Simulation summary

Ta3Nb3As3Sb2P (C2) by PBEsol -> incompressibility 170 GPa
zinc-blende boron phosphide, -1% uniaxial strain along [110] by PBEsol -> static dielectric constant ε_0 9.5 [measured: unstrained BP (F-43m): static permittivity = 11]
Ba2AuP (R3m) by MACE-MPA-0 (machine-learned potential) (remark: without LO-TO splitting) -> highest Γ-point phonon frequency 181 cm^-1
LiAgGa2Se4 (I-42m) by PET-OMAD-S+D3(BJ) (machine-learned potential) -> formation energy per atom -0.58 eV/atom
Hf3PtCu2 (P4/mmm) by PBEsol -> in-plane ρ_0 × λ (⊥ c) 11.36 10⁻¹⁶ Ω m², product of resistivity and electron mean free path along the c direction 13.65 10⁻¹⁶ Ω m², isotropic Poisson ratio (VRH) 0.377, polycrystalline P-wave velocity 3.897 km s⁻¹, S-wave velocity of the polycrystalline material 1.732 km s⁻¹, Debye temperature Θ_D from the average sound velocity 227.1 K
NaLiCdO2 (C2/m), +0.75% biaxial strain in the (001) plane by LDA -> calculated direct band gap 1.036 eV
In5Ga3N8 (Cm) by PBEsol -> highest Γ-point phonon frequency of the simulation cell 641.3 cm^-1
Zr2Fe2Al (C2/m) by HISS -> volume per atom 15.9 Å3/atom
Ti3RuCd2 (P4/mmm) by PBEsol -> incompressibility 127 GPa
Rb2Li2SiO4 (C2/m) by PBEsol -> formation energy per atom -1.89 eV/atom
Nb2IrZn (P4/mmm) by r²SCAN (remark: doubtful) -> electrical resistivity at 300 K 34.5 micro-ohm cm
B5N3As2 (Imm2), on the lattice of B5N3P2 by PBEsol -> calculated electronic band gap 0.00 eV
Al2CO (aluminum monoxycarbide) (R-3m) by PBEsol (remark: doubtful) -> mean high-frequency relative permittivity 6.073, κ_l,avg (300 K) 15.19 W m-1 K-1, lattice thermal conductivity perpendicular to the c axis at 300 K 15.89 W m-1 K-1, lattice thermal conductivity κ_L along c at 300 K 13.80 W m-1 K-1, isotopically pure lattice thermal conductivity κ_pure at 300 K, averaged over x, y and z 15.21 W m-1 K-1, n_avg (long-wavelength limit, mean over directions) 2.464 [measured: Al2CO (hexagonal, P63mc): refractive index = 2.16 (at 589 nm, along c)]
Ba2N2F (C2/c), -2% biaxial strain in the (001) plane by r²SCAN -> lowest zone-centre optic mode frequency (negative when imaginary) 70.74 cm^-1
Sc2Ni8AlIn (Immm) by PBEsol -> calculated electronic band gap 0.00 eV
Lu4SnC2Sb (P-6m2) by r²SCAN (remark: without LO-TO splitting) -> highest Γ-point phonon frequency 523 cm^-1
AuInTe4 (C2/m), +1.5% biaxial strain in the (001) plane by PBEsol -> lowest zone-centre optic mode frequency (negative when imaginary) -46.67 cm^-1
PbCdSn2Se4 (Pmmm) by LDA -> shear modulus (VRH average) 30.31 GPa, E_VRH 78.23 GPa, isotropic Poisson ratio (VRH) 0.290, polycrystalline P-wave velocity 3.766 km s⁻¹, S-wave velocity of the polycrystalline material 2.047 km s⁻¹, Debye temperature Θ_D from the average sound velocity 232.4 K
Ca4Mg4SnGe3 (I4mm) by MACE-MPA-0 (machine-learned potential) -> S-wave velocity of the polycrystalline material 2.969 km s⁻¹, Debye temperature Θ_D from the average sound velocity 336.0 K
CaGaGeH (P3m1), on the lattice of CaAlGeH by LDA+SOC -> calculated electronic band gap 0.21 eV
Au2Se (P-3m1) by LDA -> calculated electronic band gap 0.00 eV
Al2Cl2IBr3 (P1) by r2SCAN+D3(BJ) -> D_calc 3.701 g/cc, average nearest-neighbor distance ⟨d_NN⟩ 2.442 Å, cell parameter a 6.188 Å, cell length b 6.372 Å, length of lattice vector c 6.674 Å, mean nearest-neighbour (NN) distance of bromine for a coordination number of 2 2.503 Å
TaNbW2Mo8 (P-1), +1.2% biaxial strain in the (100) plane by MACE-MPA-0 (machine-learned potential) -> volume per atom 16.3 Å3/atom
half-Heusler titanium cobalt antimonide by GW (G0W0@PBE) -> calculated electronic band gap 1.44 eV